Calculated properties

[rigid-ion Morse (force field)] cubic BaZrO3 (Pm-3m): volume = 14.8 Å³ per atom; vs experimental value: volume 14.73 Å³/atom (diffraction)
[PET-OMAD-S (machine-learned potential)] rocksalt YSe: volume = 23.0 Å³ per atom; vs experimental value: volume 23.76 Å³/atom (diffraction)
[PBE] monoclinic Al12Sb3PAs8 (Cm, No. 8): volume = 24.8 Å³ per atom
[PET-OMat-S (machine-learned potential)] orthorhombic Ni2InSb (Pmn21, No. 31): volume = 17.0 Å³ per atom
[PET-OMat-S (machine-learned potential)] orthorhombic CoFe (Imma, No. 74): volume = 11.4 Å³ per atom; vs experimental value: CoFe (Pm-3m): volume 11.66 Å³/atom (diffraction)
[PET-OMAD-S (machine-learned potential)] orthorhombic Sr3Ca3Au2Zn2 (Amm2, No. 38): volume = 29.5 Å³ per atom
[rigid-ion Morse (force field)] monoclinic ordered Sn0.5Si0.5O2 (Pc, No. 7) (remark: doubtful: it relaxed to a cell whose proportions differ from the given one's by over 8%): volume = 16.6 Å³ per atom
[PBE] rhombohedral CsRbO6Cl2 (R3m, No. 160): volume = 21.0 Å³ per atom